Calculated properties

Q: What does AMSET without the carriers' screening of phonons (r2SCAN's bands fitted to HSE06's, with spin-orbit coupling) give for Al2GeS (space group I-42d)?
A: The hole mobility at 900 K (AMSET) is 8 cm² V⁻¹ s⁻¹, the maximum p-type power factor at 900 K from AMSET is 38.1 μW/(cm K²), the AMSET-predicted Seebeck coefficient α at nh = 10¹⁹ cm⁻³ and T = 900 K is 600 μV/K, the maximum p-type thermoelectric figure of merit at 900 K (assumed κL) is 1.68, the hole mobility μh at 900 K along the second-highest-mobility axis (AMSET) is 7 cm² V⁻¹ s⁻¹ and the hole POP scattering rate at 900 K (undoped crystal) is 139.1 per ps.

Q: What does r2SCAN give for Ca2ZnGa3 (space group Cm)?
A: The formation energy is -0.55 eV per atom.

Q: What does r2SCAN+rVV10 give for ZrGe2O6 (space group P-31m)?
A: The theoretical density is 5.89 g/cc, the signed distance to the hull of all other phases (positive above) is 37 meV per atom and the cohesive energy is 5.95 eV per atom.

Q: What does r2SCAN give for rock-salt ScAs (space group Fm-3m)?
A: The polarization-dependent reflectance difference (532 nm) is 0 points.

Task: estimate the r2SCAN+rVV10 result for SrTa4O11 (space group P6322).
Answer: net magnetization 0.00 μB/atom

Q: What does r2SCAN give for In4GeBi2Te (space group I-42m)?
A: The rigidity modulus is 18 GPa and the Young's modulus is 47 GPa.

Task: estimate the r2SCAN result for Tl3TaS4(110) surface (space group I-43m).
Answer: ionization energy 5.67 eV

Q: What does r2SCAN+rVV10 give for Cs3Au3As2 (space group R-3m)?
A: The bulk modulus K is 24 GPa.

Task: estimate the r2SCAN, with HSE06's ε∞ result for Sc6IrO12 (space group R-3).
Answer: static εr 24.3

Task: estimate the Boltzmann equation in r2SCAN result for InAlO3 (space group R-3) (temperature: 300, grain: 20).
Answer: average κL at room temperature (BTE, r2SCAN) 13.34 W/mK, lowest directional κL at room temperature (r2SCAN, phonon BTE) 12.77 W/mK, max/min LTC anisotropy at room temperature (DFT-r2SCAN + BTE) 1.13, mean relative phonon linewidth at room temperature (BTE, r2SCAN) 1.39 %, r2SCAN BTE coherent share of κ_lat at room temperature 2.63 % and r²SCAN κl,avg at room temperature and grain size d = 20 nm 4.16 W/mK

Task: estimate the optB86b-vdW result for CaAuIn2 (space group Cmcm).
Answer: calculated energy gap 0.00 eV
As measured, CaAuIn2 (Cmcm) has a band gap of 0 eV (metallic, no gap).

Task: estimate the r2SCAN result for LiSc2O3(100) surface (space group Cmmm).
Answer: surface energy γ 1.10 J/m²

Q: What does r2SCAN give for CdInSbTe (space group R3m)?
A: The formation energy is -0.39 eV per atom.

Q: What does r2SCAN+rVV10 give for MgZnSnO4 (space group Imma)?
A: The formation energy is -2.19 eV per atom.

Q: What does r2SCAN+U give for Mg30FeGeO32 (space group P4/mmm)?
A: The net magnetization is 0.00 μB/atom.

Q: What does ensemble Monte Carlo (on r2SCAN's valleys corrected by HSE06) give for monoclinic double perovskite Sr2CaMoO6 (remark: with couplings borrowed from higher states)?
A: The electron drift velocity vd at E = 300 kV/cm is 0.58 10⁷ cm/s.

Task: estimate the r2SCAN result for Zr9Mo4O3(10-11) surface (space group P63/mmc).
Answer: surface energy γ 2.07 J/m²

Task: estimate the Boltzmann equation in the hybrid HSE06, with Cd's mass set to 65.4 result for BaCdAsF (space group P4/nmm) (temperature: 300, mass of: Cd, mass: 65.4).
Answer: proportion of lattice thermal conductivity due to interband phonon tunnelling at room temperature (Boltzmann transport, HSE06, modified mass for one element) 4.09 %, four-phonon scattering fraction for heat-carrying phonons at room temperature (BTE, HSE06, one element's mass changed) 7.5 %, Λ50% of κL accumulation (300 K, BTE, HSE06, one element's mass changed) 23.1 nm, κ_lat(300 K) along the a axis from the BTE with HSE06 force constants and mass substitution on one element 3.43 W/mK, lattice thermal conductivity along the b axis at room temperature from the Boltzmann transport equation in HSE06 with the atomic mass of one element changed 3.43 W/mK and lattice thermal conductivity along the c axis at room temperature (BTE, HSE06) with the atomic mass of one element altered 2.07 W/mK

Task: estimate the r2SCAN+rVV10 result for Rb2Ce2S5 (space group Cmce).
Answer: rigidity modulus 21 GPa and Young's modulus 54 GPa

Q: What does an optimally tuned hybrid with spin-orbit coupling give for SrSn3S4 (space group Pm)?
A: The calculated energy gap is 1.21 eV.

Q: What does perturbation theory (r2SCAN) give for CuHg2AlTe4 (space group I-4) (temperature: 300, bands: hse06, carriers: holes, doping: 19)?
A: The electronic dielectric constant supplied to AMSET is 11.4.

Task: estimate the r2SCAN result for CsTi3Bi5 (space group P6/mmm).
Answer: bulk modulus K 26 GPa

Task: estimate the r2SCAN, without spin-orbit coupling, over all directions result for In2TiO5 (space group Pnma).
Answer: electron effective mass m* 0.32 m_0

Task: estimate the r2SCAN result for Lu2Pd3Ga (space group P-3m1).
Answer: majority-minus-minority spin polarisation of the current 0.00 %, min. plasma freq. over all directions 4.91 eV, maximum plasma frequency over all directions 5.53 eV, resistivity–mean free path product 11.8 10⁻¹⁶ Ω m², best-axis resistivity scaling figure of merit ρ0 × λ 10.6 10⁻¹⁶ Ω m² and resistivity times electron mean free path along the axis where the product is largest 12.5 10⁻¹⁶ Ω m²

Task: estimate the the bands' velocities (r2SCAN, with PBEsol's spin-orbit correction) result for ScHf2N2 (space group Immm).
Answer: unscreened free-carrier plasma energy (r2SCAN meta-GGA, any SOC correction included) 4.27 eV

Task: estimate the phonons at Γ and the response to a field (r2SCAN+rVV10) result for Nowotny–Juza LiZnAs.
Answer: static dielectric constant used in AMSET 15.5 and effective polar-optical-phonon (POP) energy 33 meV

Task: estimate the r2SCAN result for the (001) surface of Fe5B3 (space group I4/mcm).
Answer: surface energy γ 2.56 J/m²

Task: estimate the r2SCAN result for Ti3Rh2In3 (space group P-62m).
Answer: bulk modulus K 136 GPa

Task: estimate the r2SCAN result for Al2TeO6 (space group P42/mnm).
Answer: volume 9.6 A^3/atom

Q: What does r2SCAN give for FePd2 (space group I41/amd)?
A: The formation energy is -0.14 eV per atom.

Q: What does Boltzmann equation in r2SCAN give for Ba3Sn2 (space group P43212)?
A: The r2SCAN BTE coherent share of κ_lat at room temperature is 19.00 %, the max/min LTC anisotropy at room temperature (DFT-r2SCAN + BTE) is 1.02, the lowest directional κL at room temperature (r2SCAN, phonon BTE) is 0.71 W/mK, the mean relative phonon linewidth at room temperature (BTE, r2SCAN) is 2.10 % and the r2SCAN direction-averaged lattice thermal conductivity κL at room temperature is 0.70 W/mK.

Task: estimate the r2SCAN+rVV10 result for NdBi3S6(001) surface (space group P21/m).
Answer: surface energy γ 0.44 J/m²